Simulation summary

WMo<sub>2</sub>Si<sub>6</sub> (Immm) by LDA → density of states within about 0.2 eV of the Fermi level 0.083 states/eV per atom
AlB2-type YSi<sub>2</sub> by PET-MAD-S 1.6 (machine-learned potential) → formation energy -0.56 eV/atom
WC-type TaC by LDA → volume 11.1 Å³/atom [experimental value: TaC (Fm-3m): volume 11.04 Å³/atom (diffraction)]
CdHg<sub>2</sub>Zn<sub>2</sub>Te<sub>5</sub> (Imm2) by PBE → formation energy -0.33 eV/atom
W₂ReS₅Se, nanosheet by WC → calculated band gap 0.00 eV
NbVC (P3m1), v<sub>Nb</sub><sup>0</sup> defect, calculated in a cell of 27 atoms by r2SCAN → mean outward shift of the defect site's first shell of neighbours 0.075 Å, largest shift of a host atom 0.077 Å
t-Te, (0001) surface plane, d<sub>slab</sub> = 10.0 Å by PBEsol → work function 4.46 eV [experimental value: Te (P3121): work function 4.7 eV (polycrystal, preferred literature value)]
LaNi<sub>2</sub>P<sub>2</sub> (I4/mmm), (100) surface plane, d<sub>slab</sub> = 4.0 Å by r2SCAN → surface energy 1.34 J/m2
Al3In2As3Sb2 (Cm) by PBEsol → formation energy -0.21 eV/atom
LaGaO<sub>3</sub> (Imma) by PBE+D3 → volume 12.1 Å³/atom [experimental value: LaGaO3 (Pnma): volume 11.78 Å³/atom (diffraction)]
CuAu-type NiPt, (110) surface plane, d<sub>slab</sub> = 5.7 Å by MEAM (force field) → surface energy 2.18 J/m2
La<sub>2</sub>YLuO<sub>6</sub> (P3m1), (11-20) surface plane, d<sub>slab</sub> = 5.7 Å by PBE → electron affinity 1.41 eV